Calculated properties

C15 NbCr2 [Fd-3m]
functional: GGA-PBEsol
volume: 14 Å³/atom
measured: volume 14.13 Å³/atom (diffraction)

In$_2$SbAs [P$\bar{4}$m2], +3% uniaxial strain along [001]
functional: WC
volume: 32 Å³/atom

NiIrSi [F$\bar{4}$3m], on the lattice of CoNiSi
functional: LDA
remark: doubtful
density of states at the Fermi level: 0.578 states/eV per atom

SnHfSi$_2$O$_8$ [I$\bar{4}$m2], +1% biaxial strain in the (110) plane
functional: GGA-PBEsol
strain normal to the (110) plane: -1.186 %

Mo$_2$S$_3$Te [P$\bar{6}$m2], P3m1 order with 12% unlike pairs
functional: WC
remark: doubtful: it includes the strain energy of another functional's geometry
energy relative to the P3m1 order with 14% unlike pairs: 8.185 meV/atom

bulk Janus 3R-MoSSe, at 4 GPa
functional: PBE+D3(BJ)
lattice constant a: 3.182 Å
lattice constant c: 17.66 Å
density: 6.662 g/cm³
mean distance to the nearest neighbour: 2.429 Å
shortest distance from Se to its first shell of neighbours: 2.511 Å
longest distance from Se to its first shell of neighbours: 2.511 Å

InGaPAs [Pmm2]
functional: PBE+D3(BJ)
remark: doubtful: the gap is so narrow that the bands may be crossed or inverted
theoretical smallest direct gap: 0.074 eV

In4BSb5 [R3m]
functional: PET-OMat-S (machine-learned potential)
formation energy: 0.2 eV/atom

Au$_2$Li [P$\bar{3}$m1]
functional: optB88-vdW
remark: without LO-TO splitting
highest zone-center phonon frequency: 411 cm-1

SrCaO$_4$ [I422], -1.5% uniaxial strain along [001]
functional: vdW-DF2
lowest optical phonon at the zone centre (negative if imaginary): 170.5 cm⁻¹

InB7N8 [Amm2], at 4 GPa
functional: rev-vdW-DF2
volume: 9 Å³/atom

CuPt-ordered GaAlAs2 [R3m], at 1.5 GPa
functional: LDA
theoretical band gap: 1.0 eV

RuGe [Pm$\bar{3}$m]
functional: GGA-PBEsol
shear modulus (Hill average): 83.53 GPa
Young's modulus (Hill average): 224.2 GPa
elastic constant C11: 434.2 GPa
elastic constant C12: 137.5 GPa
elastic constant C44: 55.73 GPa
Poisson's ratio (Hill average): 0.342

Pb$_2$SeTe [R$\bar{3}$m], at 2 GPa
functional: PET-MAD-S 1.6 (machine-learned potential)
remark: without LO-TO splitting
highest zone-center phonon frequency: 127 cm-1

GeBiSbTe₄, 2D sheet, uniaxially strained in-plane by +4%, normal to a shortest lattice vector, remaining dimensions unchanged
functional: LDA
ionization energy: 5.3 eV

cubic perovskite barium titanate, +0.75% shear strain between [110] and [001]
functional: revTPSS
energy relative to the unstrained cell: 0.290 meV/atom
shear stress: 0.942 GPa

RbK2VO4 [P-1]
functional: PBE+U
formation energy: -2.3 eV/atom

Ga$_7$P$_5$As$_2$ [R3m], +3% biaxial strain in the (10-10) plane
functional: GGA-PBE
energy relative to the unstrained cell: 17.58 meV/atom
mean in-plane stress, positive in tension: 4.263 GPa

Y$_2$GaBN$_4$ [Pm]
functional: GGA-PBEsol
density: 5.570 g/cm³
mean distance to the nearest neighbour: 1.817 Å
lattice constant a: 4.882 Å
lattice constant b: 3.283 Å
lattice constant c: 5.853 Å
β of the conventional cell: 92.41 °

half-Heusler TaFeSb [F-43m]
functional: r2SCAN+rVV10
bulk modulus: 194 GPa

AlBNP [P3m1], +2% biaxial strain in the (0001) plane
functional: PET-OMat-S (machine-learned potential)
remark: without LO-TO splitting
highest zone-center phonon frequency: 825 cm-1

MoTi$_4$N$_5$ [C2/m], -1% biaxial strain in the (001) plane
functional: GGA-PBEsol
longest distance from Ti to its first shell of neighbours: 2.170 Å
strain normal to the (001) plane: 0.722 %

ZrSiC2 [R3m], +1.2% biaxial strain in the (0001) plane
functional: GGA-PBEsol
energy relative to the unstrained cell: 3.536 meV/atom
mean in-plane stress, positive in tension: 3.710 GPa

ScInGa2O6 [Cm]
functional: WC
remark: doubtful: it includes the strain energy of another functional's geometry
formation energy: -2.1 eV/atom